Mg4RhNi2Ag (#166) | PET-OMat-S (machine-learned potential) | G_VRH: 21.55 GPa | Young's modulus (Voigt–Reuss–Hill average): 59.75 GPa | elastic stiffness constant C11: 151.6 GPa | elastic stiffness constant C12: 66.02 GPa | elastic stiffness constant C13: 47.04 GPa | elastic stiffness constant C33: 162.5 GPa
CsLaCdS3 (Cmcm) | r²SCAN | energy at which optical absorption first reaches 10 per micrometre: 3.693 eV | reflectance at 589 nm: 15.82 % | refractive index n (λ = 589 nm): 2.321 | optical constant k at λ = 589 nm: 0.000 | refractive index n (λ = 193 nm): 2.089 | optical constant k at λ = 193 nm: 1.352
Pd2AlSn (#26), superlattice period 1 + 1 | optB88-vdW (remark: doubtful: it includes the strain energy of another functional's geometry) | ΔHf: -0.6 eV atom⁻¹
Mn2Ga2Se5, sheet | HSE06 (remark: not the ground state; doubtful) | EA: 3.9 eV
LuIrAl2 (#63) | r²SCAN | density of electronic states g(E) within roughly 0.4 eV on either side of the Fermi level: 0.492 states/eV per atom
cubic LaAlO3 | r²SCAN | calculated band gap: 4.0 eV [experiment: LaAlO3 (R-3c): band gap 5.6 eV (single crystal, optical measurement)]
Cs2SnGeCl2Br4 (#8), superlattice period 2 + 2 | r²SCAN0 (remark: doubtful: the result may owe much to the strain of another method's geometry) | calculated band gap: 2.3 eV
TaNbMn2Ni4 (#123), superlattice period 1 + 1 | WC | net magnetic moment μ: 0.6 μB per atom
MgZnSn2Sb4 (#17), superlattice period 2 + 2 | GGA-PBEsol | atomic volume: 33 Å3/atom
La2AlFeO6 (#166), superlattice period 2 + 2 | HSE06 | maximum spin magnetic moment on a single atom: 4.214 μB
CoVSe3 (#11) | optPBE-vdW | atomic volume: 18 Å3/atom
WC-type MoC | MS-PBEl | calculated band gap: 0.0 eV [experiment: MoC (phase not stated): band gap 0 eV (a metal, no gap)]
AuB2 (#191) | WC | density of electronic states g(E) within roughly 0.4 eV on either side of the Fermi level: 0.330 states/eV per atom
ZrRhPdAg (#47) | SOGGA | ΔHf: -0.6 eV atom⁻¹
Ba2MoWO8 (#82), superlattice period 1 + 1 | GGA-PBEsol | calculated band gap: 4.2 eV
BaSrAu2As2 (#187), superlattice period 2 + 2 | M06-SX | calculated band gap: 0.2 eV
GeBiSe (C2/m) | r²SCAN+D3(BJ) | ΔHf: -0.1 eV atom⁻¹
VMoB3 (Amm2), 1 + 1 superlattice | MACE-MPA-0 (machine-learned potential) | Debye temperature (elastic): 915.2 K
Sc2MnFeCoAl (#10), superlattice period 2 + 2 | GGA-PBEsol | atomic volume: 14 Å3/atom
Hg2Ge2SeS (#11), superlattice period 2 + 2 | LDA (remark: doubtful: it includes the strain energy of another functional's geometry) | ΔHf: -0.2 eV atom⁻¹
Ti4ZnGaN2 (#164), superlattice period 2 + 2 | SOGGA | ΔHf: -1.3 eV atom⁻¹
monoclinic Cu2SiS3 (#9) | r²SCAN | harmonic average of the effective mass of holes over crystal directions: 0.641 mₑ
Cs2PdBiSb (#12), superlattice period 2 + 2 | GGA-PBEsol | average electron effective mass: 0.23 mₑ
La2ZnCdSi2 (#44), superlattice period 1 + 1 | GGA-PBEsol | ΔHf: -0.6 eV atom⁻¹